At the HSE06 level, monoclinic AuAgS4 (space group P2/c) (+3% biaxial strain in the (001) plane, other dimensions held) (remark: doubtful: two programs disagree under PBEsol) shows an energy relative to the unstrained cell of 8.227 meV/atom.

At the PBEsol level, M-DyNbO4 shows a net moment of 0.83 μB per atom.

According to MS-B86bl, α-MoCl4 (on the lattice of NbCl4) (remark: doubtful: the cells may be in different spin or electronic states, so their differences needn't come from the stated change) has a net moment of 0.20 μB per atom.

According to optB88-vdW, orthorhombic Ag4Co (space group Ibam) (+0.75% uniaxial strain along [100]) has a density of states within about 0.2 eV of the Fermi level of 0.722 states/eV per atom, a spin polarisation near the Fermi level of -60.38 % and a largest spin moment on one atom of 1.546 μB.

According to PET-OMAD-S+D3(BJ) (machine-learned potential), triclinic C8H6I4 (space group P-1) (at 3 GPa) has a lowest optical phonon at the zone centre (negative if imaginary) of 43.31 cm⁻¹.

According to PBEsol+DMFT, Mn2Hf3Si4 (space group C2/m) has a largest lasting moment of a d shell in the paramagnet of 0.354 μB, a largest instantaneous moment of a d shell of 1.903 μB and a mass enhancement of the quasiparticles of 1.275.

According to HSE06, trigonal Ir7RhNi2 (space group P3m1) (+1.5% uniaxial strain along [0001]) (remark: doubtful: the average over energy may be far from the value at the Fermi level itself, and can even change the other way) has a density of states within about 0.2 eV of the Fermi level of 0.882 states/eV per atom.

At the PBEsol level, orthorhombic PtGe3Ni2Si3 (space group Amm2) (at 16 GPa) (remark: doubtful) shows a density of states within about 0.2 eV of the Fermi level of 0.361 states/eV per atom.

At the rigid-ion Morse (force field) level, BaSr3Ti4O12 (space group Amm2) (remark: without LO-TO splitting) shows a top optical phonon of 838 cm⁻¹.

According to non-SCC DFTB+LJ (tight binding), tetragonal C24H20Si (space group P-421c) (-1% biaxial strain in the (110) plane) (remark: doubtful: the cell may not be fully relaxed) has a theoretical smallest direct gap of 5.210 eV.

According to r2SCAN, triclinic V3Se4 (space group P-1) (+1.5% uniaxial strain along [001]) (remark: doubtful: it relaxed to a cell whose proportions differ from the given one's by over 8%) has a volume of 19.7 Å³ per atom. In experiments on unstrained V3Se4 (C2/m), the volume is 18.24 Å³/atom (diffraction).

According to r2SCAN, monoclinic Cu4ScInAl2S4Se4 (space group C2) (+2% biaxial strain in the (100) plane, other dimensions held) has a mean electron mass of 0.20 electron masses.

According to rev-vdW-DF2, monoclinic MnS6F2 (space group C2/m) (-3.6% biaxial strain in the (010) plane) has a volume of 17.8 Å³ per atom.

At the optPBE-vdW level, trigonal CaCu2AsSb (space group P3m1) shows a bulk modulus of 56 GPa.

According to PET-MAD-S 1.6 (machine-learned potential), trigonal Ag2CuAl3 (space group P3m1) has a volume of 15.6 Å³ per atom.

According to TM, hexagonal Zr4B2SbS (space group P-6m2) has a theoretical band gap of 0.00 eV.

At the r2SCAN+rVV10 level, tetragonal Sc5HfLi4 (space group P4/mmm) shows a density of states within about 0.2 eV of the Fermi level of 1.341 states/eV per atom.

At the PBE0 level, dimorphite (As4S3) (at 2 GPa) shows a theoretical band gap of 3.14 eV.

According to BEEF-vdW, rhombohedral Ba4Pd4Li3CuZn4 (space group R3m) has a volume of 25.1 Å³ per atom.

At the PBEsol level, triclinic Ag2BiGaSe4 (space group P-1) (P-1 order) shows a mean electron mass of 0.27 electron masses.

At the r2SCAN+D3(BJ) level, rhombohedral Ba4ZrTaRu2O12 (space group R-3m) shows a net moment of 0.15 μB per atom.

According to vdW-DF3-opt1, Nb2SSeTe2 (space group P3m1) (P3m1 order with 27% unlike pairs) has a density of states within about 0.4 eV of the Fermi level of 0.810 states/eV per atom.

At the r2SCAN+SOC level, orthorhombic Cu3Ag (space group Pmmn) shows a density of states within about 0.2 eV of the Fermi level of 0.317 states/eV per atom.

At the MACE-MPA-0 (machine-learned potential) level, SrHfP2O8 (space group P-3) shows an energy of formation of -3.02 eV per atom.

According to r2SCAN, orthorhombic MoPdSi (space group Pnma) has a density of states within about 0.4 eV of the Fermi level of 0.680 states/eV per atom, a shear modulus (Hill average) of 77.66 GPa, a Young's modulus (Hill average) of 209.1 GPa, a Poisson's ratio (Hill average) of 0.346, a longitudinal speed of sound in a polycrystal of 6.073 km/s and a transverse speed of sound in a polycrystal of 2.945 km/s.

According to HSE06, orthorhombic Al5As4Sb (space group Imm2) (+3.6% biaxial strain in the (001) plane) has a theoretical band gap of 1.60 eV.

At the PBEsol level, Nb3V5Ag (space group Imm2) shows a volume of 15.0 Å³ per atom.

At the PET-OMat-S (machine-learned potential) level, tetragonal AuAg (space group I41/amd) (started as I41/amd) shows a volume of 17.8 Å³ per atom.

According to SevenNet-l3i5+D3(BJ) (machine-learned potential), hexagonal MgIn2S4 (space group P63mc) (-0.5% uniaxial strain along [1-100]) has a volume of 23.4 Å³ per atom. When unstrained MgIn2S4 (Fd-3m) is measured, the volume is 21.80 Å³/atom (diffraction).

According to LAK, monoclinic NaMnSi2O6 (space group C2/c) (spins ferromagnetic) has a largest spin moment on one atom of 3.713 μB.

At the PBEsol level, VNiGe (space group P-6m2) (remark: doubtful: two programs disagree under PBEsol) shows an extinction coefficient at 589 nm of 2.592.

At the r2SCAN level, L12 Ni3In (+5.4% shear strain between [110] and [001]) shows a net moment of 0.23 μB per atom.